Compound & Symmetry & Functional & Volume [Å³ per atom] & expt. \\
\hline
triclinic CuC₁₀N₂H₈Cl₄ & P1̄ & r²SCAN+rVV10 & 12.3 & volume = 13.16 Å³/atom (150 K, diffraction) \\